| Compound | Symmetry | System | lab value | Functional | Remark | Result |
|---|---|---|---|---|---|---|
| cubic NbW4Zr | F-43m | - | - | HSE06 | - | density of states within about 0.4 eV of the Fermi energy 0.375 states/eV per atom |
| tetragonal BiInPt5 | P4/mmm | neutral vacant Pt site (12-fold site), 28 atoms per supercell, pure elements as reference | - | PBEsol | - | defect formation energy 0.61 eV |
| triclinic Ga2HgSe3Te | P1 | neutral Se on the Hg site, 35 atoms per supercell, pure elements as reference | - | MACE-MPA-0 (machine-learned potential) | - | defect formation energy 1.29 eV |
| rhombohedral AsLiSn(10-11) | R-3m | t_film = 10.8 Å | - | HSE06 | - | calculated direct band gap 1.000 eV |
| tetragonal CoCrTi2(110) | P4/mmm | t_film = 8.4 Å | - | r²SCAN | - | density of states within about 0.2 eV of the Fermi energy 0.802 states/eV per atom; spin polarization near EF -25.50 %; largest atomic spin magnetic moment 3.121 μ_B |
| trigonal PtSe10Sn4 | P-3m1 | neutral vacant Se site (site 4 of 5), 45 atoms per supercell, pure elements as reference | - | HSE06 | doubtful: it includes the strain energy of another functional's geometry | defect formation energy 2.10 eV |
| hexagonal GeHf2Sb | P6_3/mmc | neutral Sb on the Ge site, 32 atoms per supercell, pure elements as reference | - | PET-OMat-S (machine-learned potential) | - | defect formation energy 0.75 eV |
| Ti4W | P21/m | (010) surface, 6.9 Å film | - | r²SCAN | - | density of states within about 0.2 eV of the Fermi energy 1.456 states/eV per atom |
| Al3In3Ga2P2As6 | Cm | - | - | r²SCAN | - | density 4.625 g/cm^3; average nearest-neighbour interatomic distance 2.460 Å; lattice parameter a 27.79 Å; lattice constant b 4.073 Å; c lattice constant 7.060 Å; conventional unit cell angle β 104.7 ° |
| Fe2Co4Si3Ge | Pmm2 | - | - | r²SCAN | - | density of states within about 0.4 eV of the Fermi energy 0.607 states/eV per atom; spin polarization near EF -23.13 %; largest atomic spin magnetic moment 2.551 μ_B |
| monoclinic BaPt2Sb2(110) | C2/m | t_film = 19.1 Å | bulk BaPt2Sb2 (monoclinic variant of CaBe2Ge2 type, C2/m): band gap = 0 eV (a metal, no gap) | HSE03 | - | calculated band gap Eg 0.00 eV |
| B2 InLa | - | neutral vacant La site, 32-atom simulation cell | - | OFR2 | - | density of states within about 0.4 eV of the Fermi energy 0.724 states/eV per atom |
| cubic CoFe7 | Fm-3m | - | - | MACE-MPA-0 (machine-learned potential) | - | ΔEf 0.11 eV/atom |
| tetragonal Br2Cr(001) | P4_2/mnm | t_film = 7.5 Å | - | vdW-DF-cx | - | magnetic moment per atom 1.33 μB per atom |
| orthorhombic Au5Cr3 | Cmmm | - | - | r²SCAN | not the ground state | ΔEf 0.00 eV/atom |
| Ti4Co5Ag | P4/mmm | (110) surface, 8.4 Å film | - | r²SCAN+rVV10 | - | density of states within about 0.2 eV of the Fermi energy 0.679 states/eV per atom |
| monoclinic CSi7 | C2/m | - | - | HSE06 | doubtful: it includes the strain energy of another functional's geometry | ΔEf 1.00 eV/atom |
| orthorhombic CaIr2Sn2 | Cmme | Zr at the Ca position, sublattice concentration 1/6 | - | PBEsol | - | energy of substitution 0.59 eV |
| orthorhombic AlGePt4Sc2(010) | Amm2 | t_film = 5.3 Å | - | r²SCAN | - | surface formation energy 1.78 J/m^2 |
| CsTiTe2 | C2/c | - | - | r²SCAN | - | largest atomic spin magnetic moment 0.968 μ_B |
| YSc2Cu | Cmcm | (110) surface, 12.7 Å film | - | vdW-DF2 | - | electron work function 2.54 eV |
| cubic AsRhTi | F-43m | - | AsRhTi (Pnma): volume = 14.88 Å³/atom (diffraction) | PET-OMAD-S (machine-learned potential) | - | atomic volume 16.5 A^3/atom |
| Mg3Au2Zn | P4/mmm | Pt substituting for Au, 1 in 16 | - | optB88-vdW | - | density of states within about 0.4 eV of the Fermi energy 0.267 states/eV per atom |
| tetragonal PdTa(110) | P4/nmm | t_film = 11.6 Å | - | PBEsol | - | surface formation energy 2.33 J/m^2 |
| tetragonal Ge2LaRhZn | I-4m2 | neutral C in an interstitial position, 25 atoms per supercell, pure elements as reference | - | HSE06 | doubtful: it includes the strain energy of another functional's geometry | defect formation energy 3.08 eV |
| cubic Ge6Ni7Ti4 | Im-3m | Mn at the Ni position (6-fold site), sublattice concentration 1/14 | - | r²SCAN | - | lattice parameter a 7.657 Å; average distance from the dopant site to its 6 nearest neighbors 2.387 Å; atomic volume change ΔΩ/Ω0 -0.263 % |
| Hf3TaAl2C2 | P3m1 | neutral C interstitial, 32-atom cell, from the pure elements | - | optB88-vdW | doubtful: it includes the strain energy of another functional's geometry | defect formation energy 0.94 eV |
| monoclinic Co5Ga | C2/m | - | - | AM05 | - | magnetic moment per atom 1.19 μB per atom |
| YbOBr | P4/nmm | sheet, 1 layer | - | r²SCAN+D3(BJ) | 4f levels left out | electron affinity χ 2.35 eV |
| orthorhombic ordered CdS0.4Te0.6(100) | Imm2 | t_film = 8.8 Å | - | HSE06 | - | ionization energy 6.08 eV |
| trigonal PtS3Se3Sn2 | P3m1 | Ga at the Sn position (site 1 of 2), 12.5% Ga doping | - | HSE06+D3(BJ) | doubtful | calculated max. energy gap near EF 0.456 eV; total spin magnetic moment of the cell 0.500 μ_B; largest atomic spin magnetic moment 0.119 μ_B |
| tetragonal FePt2(001) | I4/mmm | t_film = 11.3 Å | - | rVV10 | doubtful: it includes the strain energy of another functional's geometry | surface formation energy 1.63 J/m^2 |